{"compound": "BaMgMn2O6", "space_group": "P-31m", "system": "(0001) surface", "method": "r2SCAN", "remark": "may be polar", "surface energy γ [J m-2]": 1.8}
{"compound": "SrLaMoTcO6", "space_group": "Pc", "method": "r2SCAN+U", "mass density [g cm⁻³]": 6.64, "formation energy ΔEcp relative to the most competing phases [meV/atom]": -2}
{"compound": "Ag₄Cd₃Zn", "space_group": "P4/mmm, no. 123", "method": "r2SCAN", "net spin moment [μB per atom]": 0.0}
{"compound": "Sb₂O₃F₃", "space_group": "R32, no. 155", "method": "r2SCAN+rVV10", "K0 [GPa]": 46}
{"compound": "trirutile Ta₂VO₆", "method": "r2SCAN+U", "largest local moment [μB]": 2.15, "magnetization [T]": 0.00, "energy gain of the FM state over the most stable alternative spin configuration [meV per magnetic atom]": -10}
{"compound": "FeAl₂N₃", "space_group": "I-4m2, no. 119", "system": "temperature: 300", "method": "Boltzmann equation in r2SCAN", "remark": "without scattering by spins", "lattice thermal conductivity (κxx + κyy + κzz)/3 at 300 K (r2SCAN, BTE) [W/(m·K)]": 124.82, "lowest directional κL at 300 K (r2SCAN, phonon BTE) [W/(m·K)]": 92.80, "ratio of maximum to minimum directional lattice thermal conductivity at 300 K from the Boltzmann transport equation with the r2SCAN functional": 1.52}
{"compound": "GeBrCl₂", "space_group": "P4/mmm, no. 123", "method": "r2SCAN+rVV10", "unscreened plasma frequency along a [eV]": 3.24, "plasma frequency along the b axis [eV]": 3.24, "ħω_p,c [eV]": 4.16, "maximum plasma frequency over all directions [eV]": 4.16}
{"compound": "low-temperature 2H-barium manganese trioxide", "experiment": "BaMnO3 (β, hexagonal, P63/mmc): density = 6.11 g/cm³ (X-ray density)", "method": "HSE06", "computed Eg (direct) [eV]": 4.13, "mass density [g cm⁻³]": 5.78, "formation energy ΔEcp relative to the most competing phases [meV/atom]": -27}
{"compound": "Y₂AlTeSeBr₃Cl₂", "space_group": "Pcc2, no. 27", "method": "r2SCAN", "V/N [Å3/atom]": 34}
{"compound": "corundum-type Mg₄Nb₂O₉", "method": "HSE06", "net spin moment [μB per atom]": 0.0}
{"compound": "Ba2VWO6", "space_group": "Fm-3m", "method": "r2SCAN+U, with HSE06's ε∞", "highest zone-centre vibrational frequency including the LO shift [cm-1]": 731, "highest principal index of refraction": 2.55}
{"compound": "Bi₂ZrO₄F₂", "space_group": "P2₁/c, no. 14", "method": "a photodiode's simulation (drift-diffusion, with HSE06's gap and AMSET on r2SCAN's bands)", "bandwidth (BW) as a photodiode [GHz]": 1.25, "bandwidth-efficiency product [GHz]": 1.25, "saturation photocurrent density [A/cm²]": 559.4, "quantum efficiency under 248 nm illumination [%]": 100}
{"compound": "AgCu₃O₂", "space_group": "R-3m, no. 166", "system": "temperature: 600, bands: hse06, carriers: holes, doping: 19", "method": "strained cells' stresses (r2SCAN+U)", "longitudinal elastic constant supplied to AMSET [GPa]": 102}
{"compound": "Ag₃Br", "space_group": "I4/mmm, no. 139", "method": "rev-vdW-DF2", "net spin moment [μB per atom]": 0.0}
{"compound": "Sn₂GeO₆", "space_group": "P4₂/mnm, no. 136", "method": "r2SCAN", "V/N [Å3/atom]": 11}
{"compound": "Ca₂Y", "space_group": "P-3m1, no. 164", "method": "r2SCAN", "enthalpy of formation [eV atom⁻¹]": 0.1}
{"compound": "Sr₈Be₂GeSi₅B₄O₂₈", "space_group": "P1, no. 1", "method": "r2SCAN", "mass density [g cm⁻³]": 4.03, "formation energy ΔEcp relative to the most competing phases [meV/atom]": 22, "E_coh per atom [eV atom⁻¹]": 6.25}
{"compound": "In₃O", "space_group": "I4/mmm, no. 139", "method": "r2SCAN", "V/N [Å3/atom]": 23}
{"compound": "SnP₂S₆", "space_group": "R3, no. 146", "experiment": "band gap = 2.3 eV (layered rhombohedral R3, single crystal, UV-Vis-NIR transmission)", "method": "DD-r2SCANH with spin-orbit coupling", "computed band gap [eV]": 2.5}
{"compound": "Na₂Zn₁₇", "space_group": "R-3m, no. 166", "system": "wavelength: 633, thickness: 10", "method": "PBEsol", "CIELAB b*": 0.0, "chroma": 0.0, "solar absorption efficiency of a flat surface [%]": 19, "visible light transmittance of a film 10 nm thick [%]": 15, "spectral width of the hyperbolic region [eV]": 0.00, "polarization contrast in reflectance at 633 nm [points]": 5}
{"compound": "Cs₂PbSi", "space_group": "I4₁/a, no. 88", "method": "HSE06", "V/N [Å3/atom]": 44}
{"compound": "Cs2S2O5", "space_group": "P21/m", "system": "(001) surface", "method": "r2SCAN+rVV10", "surface energy γ [J m-2]": 0.2}
{"compound": "Ca₃PbSe₄", "space_group": "Pm-3m, no. 221", "method": "r2SCAN+rVV10", "shear modulus G [GPa]": 34, "modulus of elasticity in tension [GPa]": 83}
{"compound": "PtHfO₄", "space_group": "P2/m, no. 10", "system": "temperature: 300", "method": "Boltzmann equation in r2SCAN", "lattice thermal conductivity (κxx + κyy + κzz)/3 at 300 K (r2SCAN, BTE) [W/(m·K)]": 22.15, "lattice thermal conductivity along the least conductive direction at 300 K (r2SCAN) [W/(m·K)]": 3.62, "κL,max/κL,min (r2SCAN, 300 K)": 13.5, "mean relative phonon linewidth at 300 K (r2SCAN) [%]": 0.9, "off-diagonal share of the lattice thermal conductivity at 300 K from r2SCAN Boltzmann transport [%]": 1.00}
{"compound": "ScAsS", "space_group": "P3m1", "method": "r2SCAN", "mass density [g cm⁻³]": 3.93, "formation energy ΔEcp relative to the most competing phases [meV/atom]": 105, "E_coh per atom [eV atom⁻¹]": 4.75, "N(EF) [per eV per atom]": 0.28}
{"compound": "Y₂Cu₃O₆", "space_group": "C2/m, no. 12", "method": "r2SCAN+U", "V/N [Å3/atom]": 12}
{"compound": "Zr₄Au₂B", "space_group": "Fd-3m, no. 227", "method": "PBEsol", "net spin moment [μB per atom]": 0.0}
{"compound": "Cs3K3Pd2PtC6", "space_group": "C2", "method": "r2SCAN", "net spin moment [μB per atom]": 0.0}
{"compound": "BaSrErTaO₆", "space_group": "Cm, no. 8", "method": "r2SCAN+rVV10", "enthalpy of formation [eV atom⁻¹]": -3.6}
{"compound": "NaCuSn₂Te₂Se", "space_group": "P6₃mc, no. 186", "method": "HSEsol", "V/N [Å3/atom]": 27}
{"compound": "Cu₉Al₃Si", "space_group": "P-43m, no. 215", "method": "r2SCAN", "imaginary part of the interband dielectric function averaged over 800–2500 nm": 55.5, "average C_abs/V of a small sphere in water (λ = 700–1350 nm) [μm² per μm³]": 3.1, "average C_abs/V of a small sphere in water (λ = 400–700 nm) [μm² per μm³]": 13.3}
{"compound": "NaLiSnS₂", "space_group": "Cmc2₁, no. 36", "method": "rev-vdW-DF2", "enthalpy of formation [eV atom⁻¹]": -0.9}